{"compound": "MgIr2Ga", "space_group": "No. 123", "method": "BLYP", "remark": "doubtful: it includes the strain energy of another functional's geometry", "formation energy [eV per atom]": -0.43}
{"compound": "CsRbLiBi", "space_group": "No. 11", "method": "DFT-PBEsol", "remark": "doubtful", "hole mass (harmonic mean over directions) [m_e]": 1.527}
{"compound": "Zr2CN", "space_group": "P4mm", "method": "DFT (r2SCAN)", "volume [Å³ per atom]": 12.6}
{"compound": "L11 PtPd", "space_group": "R-3m", "method": "hybrid DFT (HSE06)", "volume [Å³ per atom]": 15.0}
{"compound": "CsCl-type TiCo", "system": "biaxial ε∥ = +2%, (110) plane", "method": "hybrid DFT (HSE06)", "remark": "doubtful", "density of states within about 0.2 eV of the Fermi level [states/eV per atom]": 0.304, "spin polarisation near the Fermi level [%]": 58.69, "largest spin moment on one atom [μB]": 1.727}
{"compound": "ordered InP0.25As0.25Sb0.5", "space_group": "No. 115", "method": "DFT-PBEsol", "remark": "without LO-TO splitting", "highest zone-center phonon frequency [cm⁻¹]": 278}
{"compound": "LaCoNiAs2", "space_group": "No. 119", "system": "-2% strain applied along the [001] axis", "method": "hybrid DFT (HSE06)", "net magnetic moment [μB per atom]": 0.42}
{"compound": "MnRh", "space_group": "No. 221", "system": "biaxial ε∥ = +2.4%, (110) plane", "method": "CHGNet 0.3.0 (machine-learned potential)", "volume [Å³ per atom]": 14.2, "measured": "unstrained MnRh (Pm-3m): volume 14.10 Å³/atom (diffraction)"}
{"compound": "ZrIr2Pt", "space_group": "No. 123", "method": "PET-OMat-S (machine-learned potential)", "volume [Å³ per atom]": 15.9}
{"compound": "Ti2VWN2", "space_group": "P4mm", "system": "on the lattice of Ti2TaWN2", "method": "DFT (r2SCAN)", "resistivity times mean free path, ρλ (along c) [10⁻¹⁶ Ω m²]": 29.74}
{"compound": "stannite copper zinc tin sulfide", "method": "DFT (r2SCAN)", "formation energy [eV per atom]": -0.59, "measured": "Cu2ZnSnS4 (I-4): formation enthalpy -467.6 kJ/mol"}
{"compound": "ZrTe", "space_group": "P-6m2", "method": "DFT-PBEsol", "density of states within about 0.2 eV of the Fermi level [states/eV per atom]": 0.144, "shear modulus (Hill average) [GPa]": 62.90, "Young's modulus (Hill average) [GPa]": 157.4, "elastic constant C11 [GPa]": 144.5, "elastic constant C12 [GPa]": 63.19, "elastic constant C13 [GPa]": 89.23}
{"compound": "ordered AgCa0.5Sr0.5Cl3", "space_group": "No. 146", "method": "MACE-MPA-0 (machine-learned potential)", "formation energy [eV per atom]": -1.75}
{"compound": "Rh4GaAlSn2", "space_group": "Pmmm", "system": "on the lattice of Co4GaAlSn2", "method": "DFT (LDA)", "density of states within about 0.2 eV of the Fermi level [states/eV per atom]": 0.703}
{"compound": "Co8Al3C", "space_group": "No. 89", "method": "DFT-PBEsol", "transverse speed of sound in a polycrystal [km/s]": 2.253, "elastic Debye temperature [K]": 341.8}
{"compound": "In2Sb", "space_group": "No. 194", "method": "LDA (VWN)", "remark": "doubtful", "density of states within about 0.2 eV of the Fermi level [states/eV per atom]": 0.375}
{"compound": "InB4PSbAs3", "space_group": "No. 1", "method": "DFT (r2SCAN)", "mean electron effective mass [electron masses]": 0.33}
{"compound": "CuPt-ordered Ga0.5Al0.5As", "method": "DFT (r2SCAN)", "remark": "without LO-TO splitting", "highest zone-center phonon frequency [cm⁻¹]": 364}
{"compound": "Y5C", "space_group": "No. 166", "method": "r2SCAN+D3(BJ)", "density of states within about 0.2 eV of the Fermi level [states/eV per atom]": 1.097}
{"compound": "MoZnInF6", "space_group": "No. 149", "method": "r2SCAN+rVV10", "volume [Å³ per atom]": 16.7}
{"compound": "Hf2GaC", "space_group": "No. 160", "method": "r2SCAN-L", "density of states within about 0.2 eV of the Fermi level [states/eV per atom]": 0.258, "mean Fermi velocity [10⁵ m/s]": 6.021}
{"compound": "CsMgBeCl5", "space_group": "P1", "method": "PET-OMat-S (machine-learned potential)", "transverse speed of sound in a polycrystal [km/s]": 1.469, "elastic Debye temperature [K]": 153.6}
{"compound": "Sc3NiAu2", "space_group": "No. 123", "method": "DFT (r2SCAN)", "density of states within about 0.2 eV of the Fermi level [states/eV per atom]": 0.656, "Drude plasma energy (mean over directions) [eV]": 5.602, "Drude plasma energy (in the basal plane) [eV]": 6.003, "Drude plasma energy (along c) [eV]": 4.699, "resistivity times mean free path, ρλ (mean over directions) [10⁻¹⁶ Ω m²]": 9.663, "resistivity times mean free path, ρλ (in the basal plane) [10⁻¹⁶ Ω m²]": 8.711}
{"compound": "CsRbPtH2", "space_group": "R3m", "method": "EV93", "mean electron effective mass [electron masses]": 0.72}